Calculated properties

tantalum oxide Ta$_{2}$O$_{5}$ (Cmmm) / HSE06@PBE / calculated smallest valence-to-conduction band gap at the same k-point 4.561 eV; vs experimental value: Ta2O5 (Amm2): band gap 4.0 eV (powder, diffuse reflectance)
monoclinic AgAsHgO3 (No. 9) / r2SCAN+D3(BJ) / m$_{e}$* 2.09 m₀
Zn2SnHfO6 (R3) / HSE06@PBE / calculated E$_{g}$ 4.54 eV
Ti-Mo-Nb-Ru compound Ti$_{2}$MoNbRu$_{4}$ (Pmmm) / LDA / electronic density of states near the Fermi level (within about 0.2 eV) 0.899 states/eV per atom